{"compound": "Pb4S2Te3Zn", "space_group": "R3m", "method": "DFT (PBEsol)", "calculated VBM–CBM gap [eV]": 0.29}
{"compound": "GeLi2PbS3Se", "space_group": "Cm", "system": "-2% biaxial strain parallel to (010)", "method": "r2SCAN meta-GGA", "average high-frequency dielectric constant": 7.105, "n_avg (long-wavelength limit, mean over directions)": 2.666}
{"compound": "AlAsSeZn", "space_group": "R3m", "system": "-1% biaxial strain parallel to (0001)", "method": "HSE06 hybrid DFT", "calculated lowest direct bandgap [eV]": 2.467}
{"compound": "AsGa4PSb2", "space_group": "Pmm2", "method": "DFT-LDA", "remark": "without LO-TO splitting", "maximum zone-center phonon frequency (no LO-TO splitting) [1/cm]": 333}
{"compound": "AlRhTi2", "space_group": "P4/mmm", "method": "HSE12", "N(E) within ~0.2 eV of E_F [states/eV per atom]": 0.652, "average band velocity magnitude at E_F [10⁵ m/s]": 4.672, "elastic stiffness constant C11 [GPa]": 161.4, "elastic stiffness constant C12 [GPa]": 173.3, "elastic stiffness constant C13 [GPa]": 146.4, "elastic stiffness constant C33 [GPa]": 248.2}
{"compound": "KNaPH", "space_group": "P3m1", "method": "DFT (PBEsol)", "cell volume per atom [Å³ per atom]": 22.3}
{"compound": "CMo2N2Ti", "space_group": "I4mm", "method": "HSE06 hybrid DFT", "calculated VBM–CBM gap [eV]": 0.00}
{"compound": "B2 LuZn", "space_group": "Pm-3m", "method": "HSE06 hybrid DFT", "calculated VBM–CBM gap [eV]": 0.00}
{"compound": "ClHfS2Tl", "space_group": "P21/m", "system": "under uniaxial strain of -3% in the [010] direction", "method": "DFT (PBEsol)", "remark": "doubtful", "average high-frequency dielectric constant": 7.490, "n_avg (long-wavelength limit, mean over directions)": 2.737}
{"compound": "spinel CdAl2O4", "space_group": "Fd-3m", "method": "DFT (PBEsol)", "total (electronic + ionic) dielectric constant": 9.6}
{"compound": "AlNbRu3Ti", "space_group": "Amm2", "method": "r2SCAN meta-GGA", "lattice parameter a [Å]": 3.099, "lattice parameter b [Å]": 4.327, "c-axis length [Å]": 13.00, "density ρ [g/cm3]": 8.973, "mean NN distance [Å]": 2.631}
{"compound": "GaGeAs", "space_group": "R-3m", "method": "PBEsol+D3(BJ)", "remark": "doubtful: it includes the strain energy of another functional's geometry", "enthalpy of formation [eV atom⁻¹]": -0.10}
{"compound": "Br4LiNi", "space_group": "I-4", "method": "SCAN+rVV10", "remark": "not the ground state; doubtful: it relaxed to a cell whose proportions differ from the given one's by over 8%", "calculated VBM–CBM gap [eV]": 0.77}
{"compound": "tetragonal O3PbTi", "space_group": "P4mm", "method": "LAK", "cell volume per atom [Å³ per atom]": 13.9, "experiment": "volume 12.63 Å³/atom (diffraction)"}
{"compound": "Au9NiPt2", "space_group": "C2/m", "system": "+3% biaxial strain parallel to (001)", "method": "HSE06 hybrid DFT", "calculated VBM–CBM gap [eV]": 0.00}
{"compound": "TaMoC2", "space_group": "R3m", "method": "optB88-vdW", "N(E) within ~0.2 eV of E_F [states/eV per atom]": 0.392, "average band velocity magnitude at E_F [10⁵ m/s]": 4.938}